DFT results

Q: What does PBEsol give for MgPd$_{3}$ [Pmmn, no. 59]?
A: The formation energy is -0.45 eV/atom.

Q: What does r2SCAN give for LiAuSe [Cmcm, no. 63]?
A: The formation energy is -0.71 eV/atom.

Task: estimate the r2SCAN result for YTaO4 [Cmc21].
Answer: formation energy -3.51 eV/atom
As measured, YTaO4 (M' monoclinic, P2/c) has a formation enthalpy of -2067 kJ/mol, or -3.571 eV/atom (powder, 298 K, oxide melt solution calorimetry with literature oxide enthalpies).

Q: What does PBEsol give for Au2InSn [P-3m1] (2 + 2 superlattice)?
A: The formation energy is -0.23 eV/atom.

Task: estimate the LDA result for Ti$_{2}$MgZnGa$_{2}$ [P$\bar{6}$m2, no. 187] (1/1 SL).
Answer: formation energy -0.27 eV/atom

Q: What does rSCAN give for NaLiPbGeBr$_{3}$Cl$_{3}$ [R3, no. 146] (2/2 SL) (remark: doubtful: it includes the strain energy of another functional's geometry)?
A: The formation energy is -1.37 eV/atom.

Q: What does HSE06 give for Cu3Al [Pmmn]?
A: The formation energy is -0.20 eV/atom.
Experiment gives Cu3Al (phase not stated) a formation enthalpy of -16.8 kcal/mol, or -0.182 eV/atom (298 K).

Task: estimate the MACE-MPA-0 (machine-learned potential) result for Pd2AlSn [P21/c] (2 + 2 superlattice).
Answer: formation energy -0.64 eV/atom